Simulation summary

- NiRhMg4 (space group P4/mmm): SevenNet-l3i5 (machine-learned potential) formation enthalpy -0.27 eV atom⁻¹
- SnZrBa2O6 (space group P4/mmm): GW (G0W0@PBEsol) calculated min. direct gap 4.251 eV [measured: BaZr0.5Sn0.5O3 (alloy, Pm-3m): band gap = 4.2 eV (UV-vis diffuse reflectance at room temperature)]
- InPt3 (space group I4/mmm): MACE-MPA-0 (machine-learned potential) volume 16.6 Å³/atom [measured: InPt3 (Pm-3m): volume = 15.86 Å³/atom (diffraction)]
- Ta2Ag4AsPO12 (space group P1): PBEsol bulk elastic modulus 67 GPa
- baddeleyite-type NbNO (space group P21/c), biaxially strained by +1.5% in the (010) plane: PBEsol lowest ω_opt(Γ) (< 0 if imaginary) 154.6 cm^-1, direction-averaged optical dielectric constant 10.59, static refractive index n(0) averaged over directions 3.254
- Mn4Mg4Si3Ge (space group I4mm): TM (remark: not the ground state; doubtful: the cell isn't fully relaxed) density of states within about 0.4 eV of the Fermi energy 0.520 states/eV per atom, spin polarization around the Fermi energy -16.67 %, highest spin moment of any atom 2.100 μ_B
- Na4H2O2BrCl (space group Pm), uniaxially strained by -1% along [010]: PBEsol volume 15.7 Å³/atom
- ScOI (space group C2/m): r2SCANh calculated band gap 3.03 eV
- ZnMg4S4Te (space group I-4): SevenNet-l3i5 (machine-learned potential) bulk elastic modulus 51 GPa
- Sr4SeS2Te (space group Pmmm): r2SCAN volume 31.1 Å³/atom
- PtBaNa2O4 (space group I-4m2): HSE06 (remark: doubtful) calculated min. direct gap 0.526 eV
- AlZnCuAu (space group P4mm): MS-PBEl formation enthalpy -0.28 eV atom⁻¹
- NiV3Ti2 (space group R-3m): r2SCAN (remark: without LO-TO splitting) highest-frequency Γ mode without LO–TO splitting 369 cm^-1
- AlGa2In2Sb5 (space group R3m): r2SCAN lowest ω_opt(Γ) (< 0 if imaginary) 28.59 cm^-1
- Zn2PdLaCa (space group C2): HSE06 volume 23.1 Å³/atom
- MnHgCd2S4 (space group R3m): r2SCAN (remark: not the ground state) calculated band gap 0.47 eV
- RuCuAl2 (space group P63mc): LDA (remark: doubtful) density of states within about 0.2 eV of the Fermi energy 0.437 states/eV per atom
- L12 Fe3Ga (space group Pm-3m), +3% shear strain between [001] and [110]: HSE06 calculated band gap 0.00 eV
- FeB (space group Cmcm), sheared by +4.5% between the [100] and [001] axes: r2SCAN+rVV10 density of states within about 0.2 eV of the Fermi energy 0.472 states/eV per atom, mean Fermi velocity ⟨vF⟩ 3.878 10⁵ m/s, spin polarization around the Fermi energy -47.96 %, highest spin moment of any atom 2.019 μ_B, ΔE vs. the undeformed cell 10.94 meV per atom, shear stress σs 9.695 GPa [measured: unstrained FeB (Pnma): ordered moment = 1.1 μB (for Fe, 4 K, magnetisation)]
- AlGa2In2N5 (space group R3m): r2SCAN formation enthalpy -0.52 eV atom⁻¹
- Sn2ZrO6 (space group P-31m): PBEsol volume 12.2 Å³/atom
- monoclinic HfO2 (space group P21/c): GW (G0W0@r2SCAN) calculated band gap 5.83 eV [measured: band gap = 5.7 eV (monoclinic)]
- ZnMgY2Cs2Se6 (space group Amm2): r2SCAN electron effective mass m* 0.61 m₀
- GaAuSe2 (space group I-42d): mBJ (remark: doubtful: the gap is so narrow that the bands may be inverted) orientationally averaged effective hole mass (harmonic average) 0.128 m₀
- La2CuO2 (space group I4/mmm): PBEsol volume 20.5 Å³/atom
- TiRb2Br4I2 (space group C2/m): HSE06 calculated band gap 2.38 eV
- V2BiLuO8 (space group I-4m2): HSE06 calculated band gap 3.90 eV
- GaAg3Sr (space group I4mm): optB86b-vdW (remark: doubtful: it includes the strain energy of another functional's geometry) formation enthalpy -0.23 eV atom⁻¹
- PbSiO4 (space group Cmmm): revPBE0 calculated min. direct gap 2.438 eV
- GaTiSc2C (space group P4/mmm): HISS lowest ω_opt(Γ) (< 0 if imaginary) 130.5 cm^-1
- TlCu3S2 (space group P-3m1): PBEsol (remark: doubtful) direction-averaged optical dielectric constant 9.210, κl,avg (300 K) 0.928 W/m-K, 300 K lattice thermal conductivity (LTC) transverse to the c axis 1.176 W/m-K, lattice thermal conductivity in the c direction at 300 K 0.431 W/m-K, Tr(κL)/3 at 300 K with zero isotopic mass variance 0.930 W/m-K, static refractive index n(0) averaged over directions 3.035
- W2InNaO8 (space group P-3m1): r2SCAN crystal density 5.515 g/cm³, mean NN distance 1.861 Å, a 5.830 Å, unit cell dimension c 6.479 Å, mean distance between the sodium site and the 20 closest atoms 3.187 Å [measured: W2InNaO8 (P2/c): density = 7.14 g/cm³ (X-ray density, X-ray diffraction)]